Simulation summary

r2SCAN meta-GGA predicts that LuPO4 [I-42m] has a net magnetization of 0.0 μB/atom.
DD-RSH-CAM with spin-orbit coupling predicts that defect chalcopyrite CdAl2Te4 [I-4] has a theoretical band gap of 2.6 eV.
optB86b-vdW gives orthorhombic Cu1 H2 N1 [Cmcm] a mass density of 3.13 g/cc and a ΔE vs. competing phases of 134 meV per atom.
r2SCAN meta-GGA gives monoclinic P5 Sr1 [P21/m] (remark: metallic, and in good metals electrons carry most of the heat) a Debye velocity vD of 2.93 km/s, a maximum speed of sound in any direction of 6.28 km/s, a slowest speed of sound in any crystal direction of 1.99 km/s, a longitudinal acoustic impedance of the polycrystalline aggregate of 14.2 MRayl and an amorphous limit of the lattice thermal conductivity at 300 K from the Cahill model of 0.67 W/(m K).
r²SCAN, from the optical spectrum gives Ca2TlIn3 [P3m1] a Drude plasma frequency of 2.06 eV.
DFT (PBE) predicts that tetragonal Cu1 Sb1 Sn1 Zr1 [P4/nmm] has a volume of 21 Å³/atom.
r²SCAN+rVV10 gives tetragonal LaOI (lanthanum oxyiodide) [P4/nmm] a mass density of 5.94 g/cc, a ΔE vs. competing phases of -183 meV per atom and a cohesive energy per atom of 5.95 eV/atom.
r²SCAN+rVV10 gives RbIBr2 [P21/m] a mass density of 4.08 g/cc, a ΔE vs. competing phases of 39 meV per atom and a cohesive energy per atom of 2.36 eV/atom. As measured, RbIBr2 (orthorhombic, Pnma) has a density of 3.84 g/cm³.
HSE06 hybrid DFT gives triclinic B2 O12 W3 [P1] a theoretical band gap of 3.5 eV.
r2SCAN meta-GGA predicts that hexagonal B2 Be1 Ce3 Li3 [P-62m] has a volume of 17 Å³/atom.
DFT (PBEsol) predicts that CrB-type titanium monoboride has a phonon contribution to the resistivity at T = 300 K along the best-conducting axis of 8.48 μΩ-cm, a ratio of the largest to the smallest principal resistivity of 2.93, a Ziman resistivity ρe-ph at T = 77 K of 0.64 μΩ-cm, a phonon-limited temperature coefficient of resistivity α (300 K) of 0.47 % per K, a Drude relaxation time at 300 K of 16.1 fs and a PBEsol plasma energy of 4.60 eV.
r2SCAN meta-GGA predicts that PbBeSiO4 [Cm] has a volume of 13 Å³/atom.
DFT (PBEsol) predicts that trigonal C2 Lu3 Sn2 Th1 [P3m1] has a mass density of 10.12 g/cc and a DOS at the Fermi level of 0.39 per eV per atom.
r²SCAN+rVV10 gives ErOI [P4/nmm] (temperature: 300) a lattice thermal conductivity along the most conductive direction at 300 K (dispersion-corrected r2SCAN) of 9.1 W/(m K), a κL (avg., isotopically pure, 300 K, r2SCAN-BTE) of 6.29 W/(m K), a Γ_4ph/Γ_total of heat-carrying phonons at 300 K (r2SCAN, BTE) of 11 % and a phonon mean free path at 50% cumulative lattice thermal conductivity at 300 K (BTE, r2SCAN) of 15.4 nm.
r2SCAN meta-GGA gives trigonal As1 Na7 Pd4 [P3m1] a ΔHf of -0.2 eV/atom.
r2SCAN meta-GGA predicts that Nb2MoO7 [I-4m2] has a ΔHf of -2.6 eV/atom.
r2SCAN meta-GGA gives cubic Ba1 K1 Nb2 O6 [Fm-3m] an avg. imaginary dielectric constant from band-to-band transitions (800–2500 nm) of 0.2, a ⟨σ_abs⟩/V over the 700–1350 nm band for a small sphere in H₂O of 39.1 μm² per μm³ and a ⟨σ_abs⟩/V over the 400–700 nm band for a small sphere in H₂O of 1.1 μm² per μm³.
DFT (PBEsol) predicts that BaAgSn3 [I4mm] has a bulk resistivity at room temperature of 19 μΩ-cm.
phonons alone in r²SCAN, at 300 K gives tetragonal Mg2 Na1 Pd2 Rh1 [P4/mmm] an electron λ_mfp (300 K, r2SCAN) of 37.6 nm.
r2SCAN meta-GGA predicts that D022-TiGa3 [I4/mmm] has a r2SCAN square-wire resistivity ρ (w = 8 nm, T = 300 K) of 28.3 μΩ-cm.
HSE06 hybrid DFT gives rhombohedral Al1 O2 Pt1 [R-3m] a mass density of 10.24 g/cc.
r²SCAN+rVV10 predicts that rhombohedral Cl3 Rb1 [R-3m] has a mass density of 2.86 g/cc, a ΔE vs. competing phases of 20 meV per atom and a cohesive energy per atom of 2.47 eV/atom.
r2SCAN meta-GGA gives orthorhombic K4 Mg1 O4 Zn1 [Pban] a volume of 17 Å³/atom.
r2SCAN meta-GGA predicts that orthorhombic O5 Sb1 Tl5 [Cmc21] has a high-frequency dielectric constant ε∞ (r2SCAN) of 6.44.
r2SCAN meta-GGA predicts that orthorhombic As1 Os1 P1 [Pmn21] has a high-frequency dielectric constant ε∞ of 17.09, a min ω_opt(Γ) of 146 cm⁻¹ and a frequency of the highest optical mode at the Γ point (LO–TO splitting included) of 488 cm⁻¹.
r2SCAN meta-GGA gives C15 LuAl2 a ΔHf of -0.5 eV/atom.
r2SCAN meta-GGA gives tetragonal Cu2 O5 S2 Sc2 Sr3 [I4/mmm] a net magnetization of 0.0 μB/atom.
r2SCAN meta-GGA gives trigonal Ge2 K2 O7 Si2 [P-3m1] a volume of 15 Å³/atom.
DFT (PBEsol) gives tetragonal Ba2 Hg1 Sr2 [I4/mmm] (wavelength: 555, thickness: 10) a plasma energy (minimum over polarisation directions) of 2.12 eV, an Ep,mid/Ep,max of the three principal plasma energies of 1, a width of the transparency window above the lowest plasmon of 0.00 eV, an optical reflectance for 555 nm light of 60 %, a plasmonic quality factor −ε1/ε2 at 555 nm of 0.87 and a L* colour parameter of 81.
rev-vdW-DF2 gives trigonal Ag2SeO3 (silver selenite) [P3] a volume of 15 Å³/atom. When Ag2SeO3 (P21/c) is measured, the volume is 14.53 Å³/atom (diffraction).
r2SCAN meta-GGA predicts that monoclinic Ba2 S6 Ti1 Zr1 [P21/c] has a high-frequency dielectric constant ε∞ of 11.34.
rev-vdW-DF2 gives GeF2 [P-3m1] a net magnetization of 0.0 μB/atom.